First-principles data

GeSn$_7$ (space group P$\bar{4}$3m, #215) / DFT-r2SCAN / V/N: 33.7 A^3/atom
Cd$_4$HgS$_2$Te$_3$ (space group Cm, #8), biaxially strained by +2% in the (100) plane / Stillinger-Weber (force field) / V/N: 30.7 A^3/atom
HfMoN$_3$Ru (space group I4mm, #107), P = 4 GPa / SevenNet-0 (machine-learned potential) (remark: doubtful: it relaxed to a cell whose proportions differ from the given one's by over 8%) / V/N: 10.9 A^3/atom
PdPtTe$_2$ (space group Pmmm, #47), +3% uniaxial strain parallel to [001] / DFT-PBE / V/N: 28.0 A^3/atom
cubic K2TeCl6 (space group Fm-3m) / revPBE+SOC / V/N: 35.0 A^3/atom [lab value: volume 28.96 Å³/atom (diffraction)]
AuCo$_7$In$_4$ (space group P$\bar{6}$m2, #187), P = 8 GPa / DFT-PBEsol / V/N: 13.7 A^3/atom
Ge$_{11}$Si (space group P3m1, #156), -1.5% uniaxial strain parallel to [11$\bar{2}$0] / Tersoff (force field) / V/N: 22.2 A^3/atom
MoWO6 (space group P4mm), -1.2% biaxial strain in the (110) plane / WC / V/N: 13.6 A^3/atom
α-Ti (space group P6$_3$/mmc, #194) / PET-OMat-S (machine-learned potential) / V/N: 17.3 A^3/atom [lab value: volume 17.64 Å³/atom (diffraction)]
BaHf$_2$O$_6$Pb (space group P4/mmm, #123), biaxially strained by -2% in the (001) plane / DFT (LDA) / V/N: 13.2 A^3/atom
La2MoSbSe2 (space group P-4m2) / DFT-PBE / V/N: 26.6 A^3/atom
HfSe$_8$Zr$_3$ (space group P$\bar{4}$3m, #215) / DFT-PBEsol / V/N: 23.2 A^3/atom